DFT results

## orthorhombic Mg2CdSe2Te (space group Cmc21), -2% uniaxial strain along [100]
DD-RSH-CAM+SOC results
calculated direct band gap: 3.131 eV

## NaBaAlH6 (space group F-43m)
DD-r²SCANH results
calculated direct band gap: 5.154 eV

## Sr4SbBiO (space group I4mm)
HSE results
calculated direct band gap: 1.701 eV

## tetragonal ordered Zn2Se0.5S0.5Po (space group I-4), +2% uniaxial strain along [110]
HSE results
calculated direct band gap: 1.171 eV

## wurtzite BAs (space group P63mc), -4.5% uniaxial strain along [0001]
HSE results
calculated direct band gap: 2.487 eV
measured: unstrained BAs (F-43m): smallest direct gap 4.12 eV (298 K, ellipsometry)

## trigonal ZrSiC2 (space group P3m1), -1.2% biaxial strain in the (0001) plane
QSGW results
calculated direct band gap: 1.079 eV

## trigonal ordered Cd0.75Zn0.25Se (space group P3m1)
HSE results
calculated direct band gap: 1.634 eV

## Zn2Cd3Te5 (space group I-4m2)
DD-r²SCANH+SOC results
calculated direct band gap: 1.702 eV
measured: Zn0.40Cd0.60Te (alloy, F-43m): band gap 1.84 eV (film, 4.5 K, exciton photoluminescence plus binding energy)

## orthorhombic ordered Cs0.5Rb0.5Te (space group Pmc21), +1% biaxial strain in the (001) plane
HSE results
calculated direct band gap: 1.892 eV

## trigonal KLaSrF6 (space group P3)
HSE results
calculated direct band gap: 9.236 eV
G_Hill: 30.00 GPa
Young's modulus E in the Hill approximation: 76.34 GPa
stiffness matrix element C11: 95.12 GPa
stiffness matrix element C12: 39.77 GPa
stiffness matrix element C13: 30.47 GPa

## cubic ZrRu2Si (space group Fm-3m), -2% uniaxial strain along [001]
MGGAC results
calculated direct band gap: 0.428 eV

## rhombohedral ordered Na0.5K0.5Cl (space group R-3m)
HSE results
calculated direct band gap: 6.370 eV

## rhombohedral In5Ga2P5As2 (space group R3m), at 2 GPa
GW (G0W0 from PBE) results
calculated direct band gap: 0.971 eV

## rhombohedral RbAgF2 (space group R-3m)
vdW-DF2 results
calculated direct band gap: 3.200 eV

## trigonal BaPtSeO6 (space group P312)
evGW@r²SCAN results
calculated direct band gap: 4.846 eV

## tetragonal Rb2AsOF5 (space group I4mm), -1% biaxial strain in the (110) plane
HSE results
calculated direct band gap: 5.460 eV